## cubic lutetium oxide
an estimate of Ce³⁺'s light (r2SCAN+U ΔSCF and a learned potential's force constants, scaled to measurement) results
estimated Eem (Ce³⁺, 5d→4f): 2.03 eV

## Ba2Zn2ClF7 in P21/m
an estimate of Ce³⁺'s light (PBEsol ΔSCF and a learned potential's force constants, scaled to measurement) results
estimated Eem (Ce³⁺, 5d→4f): 4.16 eV

## cubic BaF2 in Fm-3m
an estimate of Ce³⁺'s light (r2SCAN+U ΔSCF and a learned potential's force constants, scaled to measurement) results
estimated Eem (Ce³⁺, 5d→4f): 4.07 eV

## Sr2H2Te in I4/mmm
an estimate of Ce³⁺'s light (PBEsol ΔSCF and a learned potential's force constants, scaled to measurement) results
estimated Eem (Ce³⁺, 5d→4f): 1.78 eV

## tetragonal Cs2CaH4 in I4/mmm, tetragonal
an estimate of Ce³⁺'s light (r2SCAN+U ΔSCF and a learned potential's force constants, scaled to measurement) results
estimated Eem (Ce³⁺, 5d→4f): 2.01 eV

## monoclinic Ca2P2S6 in P21/c, monoclinic
an estimate of Ce³⁺'s light (r2SCAN+U ΔSCF and a learned potential's force constants, scaled to measurement) results
estimated Eem (Ce³⁺, 5d→4f): 2.73 eV

## rhombohedral GdGaF6 in R-3, rhombohedral
an estimate of Ce³⁺'s light (r2SCAN+U ΔSCF and a learned potential's force constants, scaled to measurement) results
estimated Eem (Ce³⁺, 5d→4f): 4.34 eV

## rhombohedral La2SF4 in R-3m, rhombohedral
an estimate of Ce³⁺'s light (PBEsol ΔSCF and a learned potential's force constants, scaled to measurement) results
estimated Eem (Ce³⁺, 5d→4f): 4.25 eV

## rhombohedral Sr4ZrO6 in R-3c, rhombohedral
an estimate of Ce³⁺'s light (r2SCAN+U ΔSCF and a learned potential's force constants, scaled to measurement) results
estimated Eem (Ce³⁺, 5d→4f): 1.89 eV

## rhombohedral LiSr2O2Cl in R-3m, rhombohedral
an estimate of Ce³⁺'s light (PBEsol ΔSCF and a learned potential's force constants, scaled to measurement) results
estimated Eem (Ce³⁺, 5d→4f): 1.96 eV

## tetragonal lanthanum copper oxysulfide (LaCuOS) in P4/nmm, tetragonal
an estimate of Ce³⁺'s light (r2SCAN+U ΔSCF and a learned potential's force constants, scaled to measurement) results
estimated Eem (Ce³⁺, 5d→4f): 2.48 eV

## orthorhombic Y2MgS4 in Pnma, orthorhombic
an estimate of Ce³⁺'s light (PBEsol ΔSCF and a learned potential's force constants, scaled to measurement) results
estimated Eem (Ce³⁺, 5d→4f): 2.46 eV

## rhombohedral NaYSe2 in R-3m, rhombohedral
an estimate of Ce³⁺'s light (PBEsol ΔSCF and a learned potential's force constants, scaled to measurement) results
estimated Eem (Ce³⁺, 5d→4f): 2.51 eV

## orthorhombic RaLaAlO4 in P212121, orthorhombic
an estimate of Ce³⁺'s light (r2SCAN+U ΔSCF and a learned potential's force constants, scaled to measurement) results
estimated Eem (Ce³⁺, 5d→4f): 3.00 eV

## tetragonal Li2SrSnS4 in I-42m, tetragonal
an estimate of Ce³⁺'s light (r2SCAN+U ΔSCF and a learned potential's force constants, scaled to measurement) results
estimated Eem (Ce³⁺, 5d→4f): 3.21 eV

## monoclinic Li3LuCl6 in C2, monoclinic
an estimate of Ce³⁺'s light (r2SCAN+U ΔSCF and a learned potential's force constants, scaled to measurement) results
estimated Eem (Ce³⁺, 5d→4f): 3.47 eV

## monoclinic CaBiO2Cl in P21/m, monoclinic
an estimate of Ce³⁺'s light (PBEsol ΔSCF and a learned potential's force constants, scaled to measurement) results
estimated Eem (Ce³⁺, 5d→4f): 3.09 eV

## barium chlorapatite (Ba5(PO4)3Cl)
an estimate of Ce³⁺'s light (PBEsol ΔSCF and a learned potential's force constants, scaled to measurement) results
estimated Eem (Ce³⁺, 5d→4f): 3.52 eV

## Ca4AsCl5 in C2/m
an estimate of Ce³⁺'s light (r2SCAN+U ΔSCF and a learned potential's force constants, scaled to measurement) results
estimated Eem (Ce³⁺, 5d→4f): 2.43 eV

## orthorhombic Y3GaO6 in Cmc21, orthorhombic
an estimate of Ce³⁺'s light (r2SCAN+U ΔSCF and a learned potential's force constants, scaled to measurement) results
estimated Eem (Ce³⁺, 5d→4f): 2.58 eV

## monoclinic La4Al6O15 in C2/c, monoclinic
an estimate of Ce³⁺'s light (r2SCAN+U ΔSCF and a learned potential's force constants, scaled to measurement) results
estimated Eem (Ce³⁺, 5d→4f): 3.58 eV

## GdAlF6 in Fm-3m
an estimate of Ce³⁺'s light (r2SCAN+U ΔSCF and a learned potential's force constants, scaled to measurement) results
estimated Eem (Ce³⁺, 5d→4f): 4.39 eV

## orthorhombic strontium thioaluminate (SrAl2S4) in Cccm, orthorhombic
an estimate of Ce³⁺'s light (r2SCAN+U ΔSCF and a learned potential's force constants, scaled to measurement) results
estimated Eem (Ce³⁺, 5d→4f): 3.13 eV

## tetragonal Sr2AlO3F in P4/nmm, tetragonal
an estimate of Ce³⁺'s light (r2SCAN+U ΔSCF and a learned potential's force constants, scaled to measurement) results
estimated Eem (Ce³⁺, 5d→4f): 3.26 eV

## Gd2OSe2 in Pnma
an estimate of Ce³⁺'s light (PBEsol ΔSCF and a learned potential's force constants, scaled to measurement) results
estimated Eem (Ce³⁺, 5d→4f): 2.43 eV

## tetragonal Ca4ZnO5 in I4, tetragonal
an estimate of Ce³⁺'s light (PBEsol ΔSCF and a learned potential's force constants, scaled to measurement) results
estimated Eem (Ce³⁺, 5d→4f): 2.27 eV

## Na3GdI6 in C2
an estimate of Ce³⁺'s light (PBEsol ΔSCF and a learned potential's force constants, scaled to measurement) results
estimated Eem (Ce³⁺, 5d→4f): 3.19 eV

## cubic YSc3O6 in Ia-3, cubic
an estimate of Ce³⁺'s light (PBEsol ΔSCF and a learned potential's force constants, scaled to measurement) results
estimated Eem (Ce³⁺, 5d→4f): 2.13 eV

## monoclinic BaGd2Si3O10 in P21/m, monoclinic
an estimate of Ce³⁺'s light (r2SCAN+U ΔSCF and a learned potential's force constants, scaled to measurement) results
estimated Eem (Ce³⁺, 5d→4f): 3.41 eV

## monoclinic Gd2Si4CN6 in P21/c, monoclinic
an estimate of Ce³⁺'s light (PBEsol ΔSCF and a learned potential's force constants, scaled to measurement) results
estimated Eem (Ce³⁺, 5d→4f): 2.38 eV

## orthorhombic perovskite lanthanum yttrium oxide
an estimate of Ce³⁺'s light (r2SCAN+U ΔSCF and a learned potential's force constants, scaled to measurement) results
estimated Eem (Ce³⁺, 5d→4f): 3.46 eV

## SrB2S4 in R-3
an estimate of Ce³⁺'s light (PBEsol ΔSCF and a learned potential's force constants, scaled to measurement) results
estimated Eem (Ce³⁺, 5d→4f): 2.75 eV